Computed values

According to the bands' velocities (r2SCAN, with PBEsol's spin-orbit correction), Sc2BiTe (space group Pbcm) has an unscreened free-carrier plasma energy (r2SCAN meta-GGA, any SOC correction included) of 2.95 eV. According to r2SCAN, Ca4Al6O12S (space group I-43m) has a modulus of rigidity (G) of 31 GPa and an elastic modulus (E) of 85 GPa. According to r2SCAN, the (11-22) surface of ThAuSi (space group P-6m2) has a work function φ of 3.53 eV. According to PBEsol, monoclinic Ta2NiAs (100) (space group P21/m) (no spin) has a γ_surf of 2.02 J m-2. At the r2SCAN level, trigonal TiV3Zn2C2 (0001) (space group P3m1) shows a γ_surf of 1.74 J m-2. According to Meep, on r2SCAN+U with the gap of HSE06, rhombohedral Mg3Ni3MnO8 (space group R-3m) has an extinction ratio of the wire-grid polariser at a wavelength of 248 nm of 10.6 dB and a transmission of the wire grid at 248 nm of 66 %. According to r2SCAN, orthorhombic SrAgIn4 (100) (space group Cmcm) has a work function φ of 3.82 eV. At the r2SCAN, for the best-conducting or the mean polarisation level, Hf2FeAl3 (space group R-3m) (wavelength: 633, thickness: 10) (remark: above a zero of ε1 at 1.18 eV that is too damped to count) shows a lowest plasmon energy (best-conducting or mean polarization) of 18.04 eV. At the r2SCAN+rVV10 level, LiSnF3 (space group R3m) shows a bulk modulus of 33 GPa. At the r2SCAN level, orthorhombic Ca3PtZn2 (101) (space group Pnma) shows a γ_surf of 0.54 J m-2. According to MPB, on r2SCAN with the gap of HSE06, trigonal Sr5Nb4O15 (space group P-3c1) has a minimum center-to-center spacing of two waveguides at a wavelength of 450 nm of 679 nm. At the r2SCAN level, the (10-11) surface of Al2(CN2)3 (space group R-3c) shows a γ_surf of 0.67 J m-2. According to r2SCAN, monoclinic Zr2Se3 (space group C2/m) has a density ρ of 5.99 g/cm^3, an energy above the convex hull of competing phases of 12 meV per atom, a cohesive energy (E_coh) of 5.37 eV atom⁻¹ and a density of states at the Fermi level of 0.50 per eV per atom. As measured, HgTe (F-43m) has a volume of 34.01 Å³/atom (diffraction). At the r2SCAN+rVV10 level, cubic HgTe (space group F-43m) shows a mean atomic volume of 34.8 A^3/atom. Measurements on LiInSi2O6 (C2/c) find a volume of 11.19 Å³/atom (diffraction). At the r2SCAN level, LiInSi2O6 clinopyroxene shows a mean atomic volume of 11.3 A^3/atom. According to r2SCAN, the (001) surface of Cr8Rh (space group I4/mmm) has a work function φ of 3.94 eV. According to r2SCAN, monoclinic Dy2PdCu (space group P21/m) (remark: 4f moments left out) has a net magnetic moment μ of 0.00 μ_B/atom. According to r2SCAN, Al2AsP (space group R3m) has a bulk modulus of 83 GPa. According to r2SCAN+DMFT at 600 K with a fixed double counting, paramagnetic, with an assumed rate for phonons, tetragonal Fe4Al3Si (space group P4/mmm) has a ρ_DMFT(600 K) of 78 uOhm cm. According to r2SCAN+rVV10, monoclinic RbIn2As2 (space group C2/m) has an E_f of -0.42 eV atom⁻¹. According to r2SCAN, monoclinic Co3Ni8 (space group C2/m) has a mean atomic volume of 10.6 A^3/atom. At the PBEsol level, Ba2IrO3 (space group Immm) (compare: elements) shows a PBEsol band gap of 0.00 eV. According to a calculation of effective masses (r2SCAN on HSE06's structure, without spin-orbit coupling), Zn4Te3Se (space group P-43m) has an energy separation between the highest and second-highest valence bands at the VBM k-point of 0.00 eV. At the HSEsol level, Bi2Ge2Se5 (space group P-3m1) shows a net magnetic moment μ of 0.00 μ_B/atom. At the r2SCAN level, Sr2GaIrO6 (space group C2/m) shows a mean atomic volume of 11.9 A^3/atom. According to r2SCANh, cubic Bi2Pt2O7 (space group Fd-3m) has an optical dielectric constant of 7.64, a frequency of the lowest-lying optic mode at the zone centre of -25 cm-1 and a maximum phonon frequency ω_max at Γ (with NAC) of 682 cm-1. According to AMSET without the carriers' screening of phonons (r2SCAN's bands fitted to HSE06's, with spin-orbit coupling), rhombohedral ordered Mg0.5Cd0.5O (space group R-3m) has a μe (AMSET, 900 K) of 18 cm² V⁻¹ s⁻¹, a maximum n-type power factor at 900 K (AMSET) of 2.5 μW/(cm K²), an n-type Seebeck coefficient S (10¹⁹ cm⁻³, 900 K, AMSET) of -254 μV/K, a maximum figure of merit zT under electron doping at 900 K using an assumed lattice thermal conductivity of 0.19, an AMSET electron mobility along the second-best axis at 900 K of 18 cm² V⁻¹ s⁻¹ and an inverse electron lifetime due to polar phonons in the impurity-free crystal at 900 K of 332.1 per ps. At the r2SCAN level, monoclinic Mg3Ag6Ga (space group P21/m) shows a bulk modulus of 80 GPa. At the r2SCAN level, Gd2(CN2)NBr (space group Cmmm) shows a bulk modulus of 89 GPa. At the r2SCAN level, tetragonal Hf2GaSb3 (110) (space group P-4m2) shows a γ_surf of 1.04 J m-2. According to r2SCAN+rVV10, the (10-1) surface of In2HfS3 (space group P21/m) has a γ_surf of 0.22 J m-2. According to r2SCAN, triclinic Rb4SnO4 (space group P-1) has an E_f of -1.62 eV atom⁻¹.